Simulation summary

Within DFT (PBEsol), calcium diiodide (#58) is found to have a mean electron effective mass of 0.63 m_e.

bismuth indate (#62) (under biaxial strain of +1% in the (001) plane) was studied in PBE+D3, where its theoretical smallest direct gap equals 2.366 eV.

Within HSE06@PBE, carborundum (#44) (under biaxial strain of -1.5% in the (001) plane) is found to have a theoretical band gap of 0.9 eV. Experiment gives unstrained SiC (phase not stated) a band gap of 3.0 eV (indirect, at low temperature).

In2GaP3 (#119) was studied in PET-OMAD-S (machine-learned potential), where its formation energy equals -0.3 eV/atom.

In2Al2N3As (Cm) (+1.2% uniaxial strain along [010]) was studied in LAK, where its theoretical band gap equals 0.0 eV.

Within optB86b-vdW, VFeIrGe (#216) (in the unit cell of VFeCoGe) is found to have a density of states within about 0.2 eV of the Fermi level of 0.832 states/eV per atom, a mean Fermi velocity of 2.044 10⁵ m/s, a spin polarisation near the Fermi level of 82.05 % and a largest spin moment on one atom of 1.316 μB.

Within DFT (PBE), Al4P3As (#160) (-2% [1-100] uniaxial strain) is found to have a mean electron effective mass of 0.34 m_e.

Within Tersoff (force field), Ge3Si5 (#25) is found to have a volume of 21 Å³/atom.

Mo2SSe2Te (#156) was studied in rev-vdW-DF2, where its formation energy equals -0.6 eV/atom.

Within WC, GeBiGaSe4 (#119) is found to have a density of states within about 0.2 eV of the Fermi level of 0.312 states/eV per atom.

BaSrZr2O6 (Amm2) (+2.25% shear strain between [100] and [010]) was studied in DFT (PBEsol), where its mean electron effective mass equals 0.52 m_e.

Within GW (G₀W₀@PBE), SnSi7 (#215) is found to have a theoretical band gap of 0.7 eV.

CsYCdSe3 (#63) (under biaxial strain of -1% in the (010) plane) was studied in DFT (PBE), where its volume equals 32 Å³/atom. As measured, unstrained CsYCdSe3 (Cmcm) has a volume of 30.91 Å³/atom (153 K, diffraction).

Within DFT-LDA, SrAl2ZrO6 (#121) (pressure: 2.5 GPa) is found to have a hole mass (harmonic mean over directions) of 0.974 m_e.

Zr2HfO6 (#164) (pressure: 5 GPa) was studied in MACE-MPA-0 (machine-learned potential), where its volume equals 11 Å³/atom.

In4Al4P4Sb3As (#160) (under biaxial strain of +1% in the (0001) plane) was studied in DFT (PBE), where its volume equals 28 Å³/atom.

Within DFT (PBE), Sc5GaN6 (#12) is found to have a hole mass (harmonic mean over directions) of 0.449 m_e.

K2Ni4O7 (#162) was studied in r2SCAN meta-GGA, where its largest spin moment on one atom equals 1.750 μB.

Pb2HfTiO6 (#107) was studied in HSE03, where its theoretical band gap equals 3.2 eV.

InGa5N6 (#8) was studied in DFT (PBEsol), where its hole mass (harmonic mean over directions) equals 0.413 m_e.

Within DFT (PBEsol), cubic perovskite BaMoO3 is found to have a lattice constant a of 4.011 Å, a density of 7.237 g/cm³, a mean distance to the nearest neighbour of 2.172 Å, a shortest distance from Mo to its first shell of neighbours of 2.006 Å and a longest distance from Mo to its first shell of neighbours of 2.006 Å. As measured, it has a = 4.04 Å (cubic perovskite) and a density of 7.079 g/cm³ (perovskite type, X-ray cell volume).

Within PBEsol+D3(BJ), GaBPSb (R3m) is found to have a hole mass (harmonic mean over directions) of 0.207 m_e.

Within DFT (PBE), Ag2InTaO5 (P4mm) (at 5 GPa) is found to have a density of states within about 0.2 eV of the Fermi level of 0.065 states/eV per atom.

Within rSCAN, MoWS2Se2 (#187) (remark: doubtful: it includes the strain energy of another functional's geometry) is found to have a formation energy of -0.8 eV/atom.

HfWSbP (Imm2) (+1.2% biaxial strain in the (001) plane) was studied in DFT (PBE), where its theoretical band gap equals 0.0 eV.

Sr2MnO3Cl (#129) (ISPIN = 1) was studied in DFT (PBEsol), where its lattice constant a equals 3.787 Å, its lattice constant c equals 14.40 Å, its density equals 5.046 g/cm³ and its mean distance to the nearest neighbour equals 2.213 Å. In the lab, Sr2MnO3Cl (P4/nmm) shows a = 3.842, c = 14.737 Å (diffraction).

WMoO6 (Pm) was studied in rev-vdW-DF2, where its shortest distance from Mo to its first shell of neighbours equals 1.678 Å and its longest distance from Mo to its first shell of neighbours equals 2.102 Å.

diantimony trisulfide (#164) was studied in DFT-LDA, where its bulk modulus equals 43 GPa. In the lab, Sb2S3 (Pnma) shows a bulk modulus of 27.2 GPa (300 K, synchrotron powder XRD).

EuTiO3 (Pm-3m) was studied in PW91 (remark: doubtful: so small a gap may close between the k-points), where its theoretical band gap equals 0.0 eV.

HgCd2STe2 (#156) (in the unit cell of HgZn2STe2) was studied in HSE06 hybrid DFT, where its theoretical smallest direct gap equals 0.465 eV.

TiNbSi4 (#38) (under biaxial strain of -4.5% in the (001) plane) was studied in DFT (PBE), where its lattice constant a equals 3.433 Å, its lattice constant b equals 3.392 Å, its lattice constant c equals 14.41 Å, its density equals 5.011 g/cm³, its mean distance to the nearest neighbour equals 2.436 Å and its shortest distance from Si to its first shell of neighbours equals 2.365 Å.

A freestanding sheet of GeSnSe4 (in the unit cell of HfSnSe4) was studied in DFT (PBEsol), where its ionization energy equals 5.8 eV.